Simulation summary

Crystal; Symmetry; System; Theory; Remark; Result; experimental value
Ga4In4P5As3; Cm, No. 8; +1.6% strain along [010], no Poisson relaxation; PBE; -; "average nearest-neighbor distance ⟨dNN⟩ 2.482 Å; shortest As–neighbor distance in the first coordination shell 2.500 Å; maximum distance from As to its first-shell neighbors 2.643 Å"; -
FeCoPt; P3m1; -; r²SCAN; doubtful: it includes the strain energy of another functional's geometry; formation energy from the elements -0.06 eV atom⁻¹; -
cubic lanthanum aluminium oxide; -; ε_biax = +1.6% in the (001) plane; PBEsol; -; lowest zone-center optical phonon frequency (negative if imaginary) 127.1 cm-1; -
GaInSc2O6; R3, No. 146; ε_biax = -2.4% in the (0001) plane; PBEsol; -; "length of lattice vector a 5.162 Å; cell parameter along the c axis 14.49 Å; mass density 5.518 g/cm^3; average nearest-neighbor distance ⟨dNN⟩ 1.998 Å; shortest O–neighbor distance in the first coordination shell 1.944 Å; maximum distance from O to its first-shell neighbors 2.271 Å"; -
RbS4I; F-43m, No. 216; -; RPBE; -; formation energy from the elements 0.31 eV atom⁻¹; -
GaIn2P3; Imm2, No. 44; -; SevenNet-0 (machine-learned potential); without LO-TO splitting; maximum zone-center phonon frequency (no LO-TO splitting) 349 cm-1; -
Hf2SrBaO6; Amm2, No. 38; -; r²SCAN; -; formation energy from the elements -3.64 eV atom⁻¹; -
In2ClBr; -; free-standing 2D crystal, biaxial in-plane strain ε = +2%; WC; -; calculated minimum direct energy gap 2.440 eV; -
TlCo2S2; I4/mmm, No. 139; -; PBEsol; -; total magnetic moment per atom 0.34 μB/atom; net moment = 0.328 μB/atom (from the saturation magnetisation)
Co3Mn5N2; Pmm2, No. 25; -; PET-OMat-S (machine-learned potential); -; "polycrystalline shear modulus in the Voigt-Reuss-Hill approximation 78.80 GPa; Young's modulus (Voigt–Reuss–Hill average) 199.1 GPa"; -
tetragonal lead(II) titanate; P4mm, No. 99; ε_biax = -1.2% in the (100) plane; PBE; -; "lowest zone-center optical phonon frequency (negative if imaginary) 95.38 cm-1; one-third of the trace of the high-frequency dielectric tensor 6.250; directionally averaged long-wavelength refractive index 2.500"; "unstrained PbTiO3 (P4mm): electronic permittivity = 7 (300 K); unstrained PbTiO3 (tetragonal, P4mm): refractive index = 2.75 (at 589 nm)"
SnZrBa2O6; P4/mmm, No. 123; +1% strain along [100], no Poisson relaxation; PBEsol; -; "strain energy per atom 1.125 meV/atom; uniaxial stress (tension positive) 2.869 GPa"; -
Pd3Cu3Sb2; I-4m2, No. 119; constrained to the Pt3Pd3Sb2 lattice; PBEsol; -; "average nearest-neighbor distance ⟨dNN⟩ 2.754 Å; mean bond length between the Cu site and its 12 nearest neighbours 2.830 Å"; -
MoTaN2I2; P-6m2, No. 187; -; r²SCAN; -; density of states within about 0.2 eV of the Fermi energy 0.661 states/eV per atom; -
Ta2HfCaO8; P2, No. 3; uniaxial strain ε = -2.4% along [001]; optB88-vdW; -; atomic volume 12.4 Å^3/atom; -
Cs2SiCl2F4; I4/mmm; +1% biaxial strain in the (110) plane, other dimensions held; LDA; -; calculated VBM–CBM gap 5.08 eV; -